Computed values

formula; symmetry; case; theory; remark; result; observed
Zr₃Se₄TeS; Cm, No. 8; -; rVV10; -; theoretical minimum direct band gap 0.892 eV; -
WAlS4; Cmmm; -; r²SCAN; without LO-TO splitting; highest-frequency Γ mode without LO–TO splitting 442 cm⁻¹; -
RbOsF₆; R3̄m, No. 166; -; HSE; -; mean atomic volume 17.7 Å3/atom; -
Sn₄SSeTe₂; R3̄m, No. 166; -; HSE; -; theoretical energy gap 0.00 eV; -
Y₄MgZn; P4/mmm, No. 123; -; r²SCAN; -; mean atomic volume 28.1 Å3/atom; -
Ba2SrMg; F-43m; -; rev-vdW-DF2; -; mean atomic volume 45.3 Å3/atom; -
zinc germanium nitride (ZnGeN₂); P6₃/mmc, No. 194; -; r²SCAN; -; mean atomic volume 13.4 Å3/atom; ZnGeN2 (Pna21): volume 11.40 Å³/atom (diffraction)
CsKCa2As2; P4mm; on the lattice of CsKCa2P2; HSE; -; theoretical minimum direct band gap 2.322 eV; -
TaW₂Mo; Immm, No. 71; at 4 GPa; r²SCAN; -; "largest Ta–ligand distance in the first coordination shell 2.790 Å; volumetric strain -1.374 %"; -
CsSrF3; R3c; on the lattice of CsBaF3; evGW0@PBEsol; -; theoretical energy gap 9.64 eV; -
Na2SnTeO6; R3; +2% uniaxial strain along [0001], other dimensions held; GGA-PBEsol; -; "strain energy Es 1.311 meV/atom; σ_uniaxial (tensile > 0) 1.554 GPa"; -
Lu2BiSbO6; R3; -; r²SCAN+rVV10; -; theoretical energy gap 3.33 eV; -
TaNb₂Se₆H₃; Cm, No. 8; -; rVV10; -; compression modulus 53 GPa; -
AgH₃NBr; P2₁/m, No. 11; -; GGA-PBEsol; -; mean atomic volume 13.8 Å3/atom; volume 13.75 Å³/atom (100 K, diffraction)
LiGeP; R3m; -; B1WC; -; mean atomic volume 22.5 Å3/atom; -
BaCaF₄; Cmc2₁, No. 36; -; r²SCAN; -; formation energy per atom -4.14 eV per atom; -
CaMgLuWO₆; Cm, No. 8; on the lattice of CaMgScWO6; GGA-PBEsol; -; lowest zone-center optical phonon frequency (negative if imaginary) 113.2 cm⁻¹; -
Mo₂SiGe; P2/m, No. 10; -; GGA-PBEsol; -; mean Mo-site bond distance (CN = 12) 2.801 Å; -
CaCuO2; P4/mmm; +3% biaxial strain in the (100) plane, other dimensions held; PET-OMAD-S (machine-learned potential); without LO-TO splitting; highest-frequency Γ mode without LO–TO splitting 576 cm⁻¹; CaCuO2 (infinite-layer, P4/mmm): highest zone-centre phonon 573 cm⁻¹ (film, 300 K, infrared reflectivity)
ScGaO₃; R3̄, No. 148; -; evGW0@PBEsol; -; theoretical minimum direct band gap 6.767 eV; -
Mg₄Bi; P3̄m1, No. 164; -; r²SCAN; -; lowest zone-center optical phonon frequency (negative if imaginary) 34.09 cm⁻¹; -
Cd₂Zn₂S₃Te; R3m, No. 160; -2% biaxial strain in the (0001) plane; r²SCAN; -; "strain energy Es 6.431 meV/atom; mean in-plane stress σ∥ (positive = tensile) -2.159 GPa"; -
Zr6CuGa; Pm-3; -; SevenNet-l3i5 (machine-learned potential); -; lowest zone-center optical phonon frequency (negative if imaginary) 74.88 cm⁻¹; -
Y₂Na₂S₂TeSe; Amm2, No. 38; -; r²SCAN; -; "mass density 4.078 g/cm³; average nearest-neighbor distance 2.794 Å; unit-cell edge length a 4.097 Å; unit-cell edge length b 9.184 Å; c-axis lattice parameter 10.70 Å; mean interatomic distance between selenium and its 7 nearest neighbouring atoms 3.039 Å"; -